Calculated properties

Experimentally, Se (P3121) has a band gap of 1.8 eV (hexagonal selenium, quoted experimental value). According to r2SCAN+D3(BJ), trigonal Se in P3121 has a calculated band gap of 1.11 eV.
At the r²SCAN level, HfZrTi2N4 in Pmmm (+1.6% biaxial strain in the (010) plane, other dimensions held) shows a lowest zone-center optical phonon frequency (negative if imaginary) of 66.40 cm-1.
At the PBE level, HfWO4 (hafnium tungsten oxide) in Cmmm (-2% uniaxial strain along [001]) shows an average volume per atom of 12.1 Å^3/atom.
According to mBJ, zinc tin nitride in R3m (on the lattice of ZnGeN2) has a calculated band gap of 0.00 eV.
According to HSE06@PBE, PbSrSn2O6 (lead strontium tin oxide) in P-6m2 has a calculated E_g^dir of 4.087 eV.
According to PBE, Fe2Co3Pd3 in P-4m2 has a total magnetic moment per atom of 1.52 μB per atom.
According to PBEsol, ZrHfSiO6 in P2221 (P2221 order with 0% unlike pairs) has a formation energy from the elements of -3.13 eV atom⁻¹.
According to PBE, Fe8Co7Ni in P4/mmm (-0.5% biaxial strain in the (001) plane) has a density of electronic states g(E) within roughly 0.4 eV on either side of the Fermi level of 0.810 states/eV per atom, a spin polarization near the Fermi level of -60.57 %, a largest atomic spin magnetic moment of 2.814 μ_B, an energy relative to the unstrained structure of 0.434 meV per atom and a mean in-plane normal stress in the tension-positive convention of -1.039 GPa.
According to EAM (force field), the Ti-Pt-Al compound Ti4PtAl7 in Pmmm has an average volume per atom of 16.8 Å^3/atom.
According to PBE, L11 NiCu in R-3m has a formation energy from the elements of 0.03 eV atom⁻¹.
At the rev-vdW-DF2 level, Ge8SSe7 in Cm (-2.25% uniaxial strain along [010]) shows a longest Se–X distance (X = first-shell neighbor) of 2.602 Å and an average strain perpendicular to the loading direction of 1.080 %.
According to rigid-ion Morse (force field), ZrTi2O6 (zirconium titanium oxide) in C2 (+0.75% biaxial strain in the (100) plane) (remark: doubtful) has an average volume per atom of 21.9 Å^3/atom.
According to mBJ, W3MoSe8 (tungsten molybdenum selenide) in Pmm2 has a directionally averaged hole effective mass (harmonic mean) of 0.937 m_e.
In the lab, ZrSiO4 (zircon, I41/amd) shows a density of 4.7 g/cm³ (298 K). At the PBEsol level, zirconium(IV) silicate in Pmc21 shows a calculated density of 2.959 g/cm³, a ⟨d_NN⟩ of 1.754 Å, a lattice parameter a of 5.966 Å, a unit-cell edge length b of 8.257 Å, a unit-cell edge length c of 4.176 Å and a mean distance d_avg of the 4 nearest atoms from the Zr site of 2.023 Å.
Experiment gives GaAs (sphalerite, F-43m) a band gap of 1.43 eV (at Γ). At the PBEsol level, 2H-gallium monoarsenide (remark: doubtful: the gap is so narrow that the bands may be crossed or inverted) shows a calculated E_g^dir of 0.112 eV.
At the r2SCAN+rVV10 level, NbPI in P-6m2 (+0.5% biaxial strain in the (0001) plane) shows a density of electronic states g(E) within roughly 0.2 eV on either side of the Fermi level of 0.910 states/eV per atom.
At the HSE06@PBE level, Ge3Si3N8 in P-6 (at 10 GPa) shows a calculated E_g^dir of 5.003 eV.
According to MACE-MPA-0 (machine-learned potential), Mg3ZnO4 (magnesium zinc oxide) in R-3m (+1% uniaxial strain along [11-20]) has a lowest zone-center optical phonon frequency (negative if imaginary) of 110.5 cm-1.
At the r²SCAN level, HfNb2N3 (hafnium niobium nitride) in P-3m1 (at 5 GPa) shows a density of electronic states g(E) within roughly 0.2 eV on either side of the Fermi level of 0.405 states/eV per atom.
At the MACE-MPA-0 (machine-learned potential) level, the Ba-Ca-Bi compound BaCa2Bi2 in Cmc21 shows an average volume per atom of 38.3 Å^3/atom.
At the PBE level, Mg3ZnSi2O8 in R-3m shows a lattice parameter a of 5.803 Å, a unit-cell edge length c of 14.04 Å, a calculated density of 3.924 g/cm³, a ⟨d_NN⟩ of 1.797 Å, a smallest first-neighbour distance of silicon of 1.678 Å and a longest Si–X distance (X = first-shell neighbor) of 1.680 Å.
At the r²SCAN level, Ni2CoIn3 in Cmmm shows a formation energy from the elements of -0.10 eV atom⁻¹.
According to PBEsol+D3, SrMgSe2 (strontium magnesium selenide) in R-3m has an elastic modulus C13 of 36.63 GPa, an elastic modulus C33 of 98.61 GPa, an elastic modulus C44 of 38.52 GPa, a Poisson's ratio from the Hill-averaged bulk and shear moduli of 0.253, a longitudinal wave velocity of the polycrystalline aggregate of 4.683 km/s and a shear sound speed (polycrystalline) of 2.692 km/s.
According to PBE+D3(BJ), In2PAs in R3m (remark: doubtful: so small a gap may close between the k-points) has a calculated band gap of 0.07 eV.